Compound & Space group & System & Theory & Remark & Result & experimental value \\
\hline
HfSSe & P3m1 & +0.75% strain applied along the [1-100] axis & PBE+D3(BJ) & - & E_strain 0.466 meV per atom; uniaxial stress σ (positive in tension) 0.929 GPa & - \\
SnCdSSe & Pm & - & optB88-vdW & - & D(E) averaged from about 0.2 eV below to about 0.2 eV above E_F 0.077 states/eV per atom & - \\
Li2TaNbO6 & R3 & - & RPBE & - & formation energy per atom -2.57 eV per atom & - \\
In2AlP2As & P3m1 & under an applied pressure of 2 GPa & PBE & - & calculated energy gap 1.00 eV & - \\
IrPtSi2 & Pmn2_1 & - & PBE & - & density 12.34 g/cm³; mean nearest-neighbor separation 2.419 Å; unit cell dimension a 3.573 Å; b-axis lattice constant 5.479 Å; lattice parameter c 6.094 Å; mean distance between the platinum site and the 10 closest atoms 2.676 Å & - \\
PbSn9 & C2 & at 1 GPa & PBE+D3(BJ) & - & atomic volume 27.9 A^3/atom & - \\
RbK2Mn2F7 & I4/mmm & ε_biax = +1.5% in the (001) plane & PBE0 & not the ground state & largest atomic spin magnetic moment 4.231 Bohr magnetons & - \\
Ca4VMn2O10 & I4/mmm & - & r2SCAN & - & largest atomic spin magnetic moment 3.130 Bohr magnetons & - \\
TaNbP2 & Imm2 & +1.5% strain applied along the [010] axis & WC & - & atomic volume 15.7 A^3/atom & - \\
ZrSe2 & P4_2/nmc & - & LDA & - & calculated E_g^dir 0.473 eV & ZrSe2 (P-3m1): smallest direct gap = 1.61 eV \\
HfZrO4 & P21/m & +0.8% biaxial strain in the (001) plane & PET-OMat-S+D3(BJ) (machine-learned potential) & - & E_strain 1.253 meV per atom; ⟨σ_∥⟩ (tension positive) 2.208 GPa & - \\
TlTi5Se8 & C2/m & under an applied pressure of 1 GPa & LDA & - & D(E) averaged from about 0.4 eV below to about 0.4 eV above E_F 0.639 states/eV per atom & - \\
Al2CS & R3m & +1% strain applied along the [1-100] axis & HSE06@PBE & - & calculated E_g^dir 2.724 eV & - \\
CuAl2 & I4/mmm & - & PBEsol & - & atomic volume 14.3 A^3/atom & CuAl2 (I4/mcm): volume = 14.96 Å³/atom (diffraction) \\
PtSSe & - & isolated sheet & LDA+SOC & - & calculated energy gap 1.33 eV & - \\
CdZnSe2 & R3m & - & PBEsol+D3 & - & lowest zone-center optical phonon frequency (negative if imaginary) 35.95 cm^-1 & - \\